Calculated properties

| formula | space group | system | method | remark | result | measured |
|---|---|---|---|---|---|---|
| BiCs₃Te₃ | P2₁3, cubic | - | r2SCAN+rVV10 | - | bulk modulus B0 9 GPa | - |
| InCo₂ReZr₄Sc₈Si₂ | Immm, orthorhombic | - | r2SCAN meta-GGA | - | bulk modulus B0 90 GPa | - |
| Cu₄S₃ | P3̄m1, trigonal | no spin | r2SCAN meta-GGA | - | density 4.70 g cm⁻³; cohesive energy 3.73 eV/atom; density of states at the Fermi level 0.272 per eV per atom | - |
| AlPd₂Si | P2₁, monoclinic | - | r2SCAN meta-GGA | - | enthalpy of formation -0.66 eV/atom | - |
| Re₅WHf₂Y | C222₁, orthorhombic | (111)-oriented surface | r2SCAN meta-GGA | - | γ_surf 2.87 J/m² | - |
| Ta₂Zr₂C₃N | R3̄m, rhombohedral | - | r2SCAN meta-GGA | - | volume 11.8 Å³ per atom | - |
| VO₅As | Pnma, orthorhombic | - | r2SCAN meta-GGA | - | net magnetic moment μ 0.00 μB per atom | - |
| HgZn₂Se₃HCl | P2₁/m, monoclinic | - | HSE06+D3 | - | volume 22.5 Å³ per atom | - |
| Al₃AgAs₂Te₂ | P4̄m2, tetragonal | - | r2SCAN+rVV10 | - | enthalpy of formation -0.47 eV/atom | - |
| Ir₄Ge₃B | Pm, monoclinic | slab: large | r2SCAN meta-GGA | +0.90 eV on another face | H₂O adsorption energy minus NH₃ adsorption energy with the r2SCAN meta-GGA functional 0.69 eV | - |
| IrSrF₆ | R3̄, rhombohedral | - | HSE06 hybrid DFT | - | computed electronic band gap 2.08 eV | - |
| U₇CuSr₆Ba₁₄O₄₂ | P1̄, triclinic | - | the learned potential PET-OMATPES, at its own relaxed structure and not DFT's | - | equilibrium volume predicted by a machine-learned interatomic potential 17.07 Å³ per atom; MLFF-predicted E_form after MLFF relaxation -3.289 eV/atom; ML-potential decomposition energy (negative if stable, all structures relaxed with the same potential) 17 meV/atom | - |
| NaTi3Ru3AlTe | I-4m2 | - | r2SCAN meta-GGA | - | density 6.49 g cm⁻³; energy relative to competing phases 71 meV/atom; cohesive energy 5.25 eV/atom; density of states at the Fermi level 0.28 per eV per atom | - |
| Rh₁₂Ca₂As₇ | P6̄, hexagonal | - | r2SCAN+rVV10 | - | volume 15.5 Å³ per atom | - |
| HfB2O5 | P21/c | - | DD-r2SCANH with spin-orbit coupling | - | computed electronic band gap 7.53 eV | - |
| CuGa₂Se₄O₁₂ | P2₁/c, monoclinic | - | r2SCAN+U+rVV10 | - | density 4.61 g cm⁻³; energy relative to competing phases -15 meV/atom | - |
| CsHg2 | Imma | - | r2SCAN+rVV10 | - | shear modulus 6 GPa; tensile modulus 16 GPa | - |
| Al₇Zn₈GeSiP₇S₈ | Cm, monoclinic | - | r2SCANh | - | net magnetic moment μ 0.00 μB per atom | - |
| Ta₂Sr₂Rb₃Cs₂O₈F₃ | P1̄, triclinic | - | r2SCAN meta-GGA | - | density 4.24 g cm⁻³; energy relative to competing phases 30 meV/atom; cohesive energy 5.35 eV/atom | - |
| GaSc₃B₄ | P6̄m2, hexagonal | - | r2SCAN meta-GGA | - | bulk modulus B0 142 GPa | - |
| NdAsO₄ | P2₁/c, monoclinic | - | HSE06 hybrid DFT | 4f levels left out | computed electronic band gap 6.23 eV | - |
| ScSbS₃ | Pnma, orthorhombic | Sn-on-Sc substitution | the study of a defect in HSE06 (with r2SCAN's lattice and size correction) | - | Sn donor level below the conduction band minimum (HSE06) 0.55 eV; HSE06 defect acceptor level above the VBM 1.58 eV; min(ET − EV, EC − ET) for the deepest defect level in HSE06 0.55 eV | - |
| SnInRhZr₇ | P4/mmm, tetragonal | - | DFT (PBEsol) | - | computed electronic band gap 0.00 eV | - |
| Rh₈H₇ | Fm3̄m, cubic | - | DFT (PBEsol) | - | computed electronic band gap 0.00 eV | - |
| FeMgSi₂N₄ | Pc, monoclinic | - | r2SCAN meta-GGA | - | bulk modulus B0 197 GPa | - |
| ZnSrO₂ | Pnma, orthorhombic | - | r2SCAN meta-GGA | - | computed electronic band gap 2.78 eV | ZnSrO2 (Pnma): band gap = 3.95 eV (nanostructure, optical absorption edge) |
| ThSc₉N₁₀ | P4/m, tetragonal | - | r2SCAN meta-GGA | - | density 5.31 g cm⁻³; energy relative to competing phases 66 meV/atom; cohesive energy 6.57 eV/atom; density of states at the Fermi level 0.11 per eV per atom | - |
| Ta₃TiSi₂ | Cmmm, orthorhombic | (131)-oriented surface | r2SCAN meta-GGA | - | γ_surf 2.62 J/m² | - |
| Ir₄Ca₃Ge₁₃ | Pm3̄n, cubic | (211)-oriented surface | r2SCAN meta-GGA | - | γ_surf 1.12 J/m² | - |
| Y2CF2 | P-3m1 | - | r2SCAN+D4 | - | net magnetic moment μ 0.00 μB per atom | - |
| Ca3WO6 | R-3 | - | r2SCAN+rVV10 | - | net magnetic moment μ 0.00 μB per atom | - |
| YB₂C | Pbam, orthorhombic | - | r2SCAN meta-GGA | - | volume 10.8 Å³ per atom | - |